Simulation summary

Al3P2As (P3m1, trigonal); DFT (PBE); a-axis length: 3.938 Å; unit-cell edge length c: 19.41 Å; calculated density: 2.775 g/cm3; mean NN distance: 2.406 Å; minimum first-shell distance around P: 2.393 Å; distance from phosphorus to the furthest atom in its first coordination sphere: 2.403 Å
pre-perovskite PbTiO3 (I4/m, tetragonal), +2.25% biaxial strain in the (001) plane; DFT (PBEsol); a-axis length: 12.66 Å; unit-cell edge length c: 3.736 Å; calculated density: 6.724 g/cm3; mean NN distance: 1.917 Å; minimum first-shell distance around Ti: 1.777 Å; distance from titanium to the furthest atom in its first coordination sphere: 1.938 Å [measured: unstrained PbTiO3 (P4mm): density = 7.78 g/cm³ (ceramic); unstrained PbTiO3 (I4/m): a = 12.385, c = 3.82 Å (293 K, diffraction)]
Sn2PtSe6 (P-3m1, trigonal), at 1.5 GPa; PBE+D3(BJ); a-axis length: 3.807 Å; unit-cell edge length c: 16.22 Å; calculated density: 7.392 g/cm3; mean NN distance: 2.653 Å; minimum first-shell distance around Se: 2.529 Å; distance from selenium to the furthest atom in its first coordination sphere: 2.718 Å
Ba5In4S7Te4 (Imm2); DFT (PBEsol); a-axis length: 4.358 Å; cell length b: 38.70 Å; unit-cell edge length c: 7.293 Å; calculated density: 5.078 g/cm3; mean NN distance: 2.698 Å; minimum first-shell distance around In: 2.432 Å [measured: a = 4.376, b = 39.11, c = 7.345 Å (293 K, diffraction, on the paper's own axes)]
BiIn2GaO6 (R3, rhombohedral); DFT (PBE); a-axis length: 5.567 Å; unit-cell edge length c: 14.89 Å; calculated density: 7.534 g/cm3; mean NN distance: 2.098 Å
FeVCrO4 (Imma, orthorhombic); PBE+U; a-axis length: 6.113 Å; cell length b: 6.140 Å; unit-cell edge length c: 8.415 Å
GaTeCl, two-dimensional (2D) nanosheet; DFT (r2SCAN); a-axis length: 4.118 Å; cell length b: 5.883 Å; mean NN distance: 2.327 Å; distance between the outermost atomic planes: 5.249 Å
Cs2K2Mn3O6 (C2/m, monoclinic); PBE+U; a-axis length: 10.81 Å; cell length b: 6.451 Å; unit-cell edge length c: 8.260 Å; lattice angle β of the conventional cell: 90.10 deg
HAuO2 (Pmn21), at 10 GPa; DFT (PBE); a-axis length: 3.527 Å; cell length b: 4.244 Å; unit-cell edge length c: 5.146 Å; calculated density: 9.916 g/cm3; mean NN distance: 1.405 Å
Ga7AlN8 (P3m1), -2% biaxial strain in the (0001) plane; DFT (PBEsol); a-axis length: 3.109 Å; unit-cell edge length c: 20.85 Å; calculated density: 5.966 g/cm3; mean NN distance: 1.913 Å; minimum first-shell distance around Al: 1.889 Å; distance from aluminum to the furthest atom in its first coordination sphere: 1.894 Å
ordered Ga0.5Al0.5Sb (P3m1, trigonal); DFT (PBEsol); a-axis length: 4.324 Å; unit-cell edge length c: 7.126 Å; calculated density: 4.896 g/cm3; mean NN distance: 2.653 Å
ZnMn2O4 (Imma, orthorhombic), -0.5% biaxial strain in the (001) plane; DFT (PBE); a-axis length: 5.836 Å; cell length b: 5.943 Å; unit-cell edge length c: 8.762 Å; calculated density: 5.229 g/cm3; mean NN distance: 1.958 Å; minimum first-shell distance around O: 1.918 Å [measured: unstrained ZnMn2O4 (hetaerolite, I41/amd): density = 5.2 g/cm³]
NaNbN2 (R-3m, rhombohedral), +2% uniaxial strain along [1-100]; DFT (r2SCAN); a-axis length: 3.169 Å; unit-cell edge length c: 16.80 Å; calculated density: 4.966 g/cm3; mean NN distance: 2.205 Å; minimum first-shell distance around N: 2.109 Å; distance from nitrogen to the furthest atom in its first coordination sphere: 2.134 Å [measured: unstrained NaNbN2 (R-3m): a = 3.144, c = 16.942 Å (single crystal, single-crystal diffraction)]
ordered W0.5Mo0.5O2 (P-6m2, hexagonal); PBE+D3(BJ); a-axis length: 2.818 Å; unit-cell edge length c: 10.02 Å; calculated density: 8.283 g/cm3; mean NN distance: 2.039 Å
In2CO (R-3m, rhombohedral); DFT (PBE); a-axis length: 3.420 Å; unit-cell edge length c: 16.52 Å; calculated density: 7.669 g/cm3; mean NN distance: 2.378 Å
luzonite-type In3GaAs4 (P-43m); DFT-LDA; a-axis length: 5.931 Å; calculated density: 5.683 g/cm3; mean NN distance: 2.516 Å
CdSn2CuO4 (P4mm, tetragonal), at 1 GPa; rev-vdW-DF2; a-axis length: 3.881 Å; unit-cell edge length c: 8.405 Å; calculated density: 6.262 g/cm3; mean NN distance: 2.133 Å; minimum first-shell distance around O: 1.959 Å; distance from oxygen to the furthest atom in its first coordination sphere: 2.313 Å
SnS, two-dimensional (2D) nanosheet; DFT (PBEsol); a-axis length: 4.040 Å; cell length b: 4.100 Å; mean NN distance: 2.557 Å; distance between the outermost atomic planes: 2.836 Å; minimum first-shell distance around S: 2.557 Å; distance from sulfur to the furthest atom in its first coordination sphere: 2.773 Å
ordered Zr0.125Ti0.875Si (Amm2, orthorhombic); DFT (PBEsol); a-axis length: 3.636 Å; cell length b: 14.95 Å; unit-cell edge length c: 8.671 Å; calculated density: 4.586 g/cm3; mean NN distance: 2.593 Å; minimum first-shell distance around Si: 2.536 Å
Bi2SbSe3 (P3m1, trigonal); PBE+D3(BJ); a-axis length: 4.182 Å; unit-cell edge length c: 22.45 Å; calculated density: 7.586 g/cm3; mean NN distance: 2.909 Å; minimum first-shell distance around Bi: 2.871 Å; distance from bismuth to the furthest atom in its first coordination sphere: 3.071 Å
In3Ga4P7 (R3m), -1.5% biaxial strain in the (0001) plane; DFT (PBEsol); a-axis length: 3.916 Å; unit-cell edge length c: 69.03 Å; calculated density: 4.566 g/cm3; mean NN distance: 2.389 Å; minimum first-shell distance around P: 2.341 Å; distance from phosphorus to the furthest atom in its first coordination sphere: 2.536 Å
HFeO2 (Pnma, orthorhombic); DFT (PBEsol); a-axis length: 9.486 Å; cell length b: 2.788 Å; unit-cell edge length c: 4.324 Å; calculated density: 5.161 g/cm3; mean NN distance: 1.356 Å; shortest Fe nearest-neighbor distance: 1.870 Å [measured: HFeO2 (goethite (α), Pnma): density = 4.3 g/cm³ (natural mineral)]
Fe3P2O10 (C2/m), +1% uniaxial strain along [100]; DFT (PBE); a-axis length: 13.76 Å; cell length b: 5.241 Å; unit-cell edge length c: 5.163 Å; calculated density: 3.700 g/cm3; mean NN distance: 1.655 Å; minimum first-shell distance around Fe: 1.863 Å
TlInNP (R3m, rhombohedral), at 3 GPa; DFT (PBEsol); a-axis length: 3.793 Å; unit-cell edge length c: 19.41 Å; calculated density: 7.501 g/cm3; mean NN distance: 2.301 Å; minimum first-shell distance around P: 2.487 Å; distance from phosphorus to the furthest atom in its first coordination sphere: 2.528 Å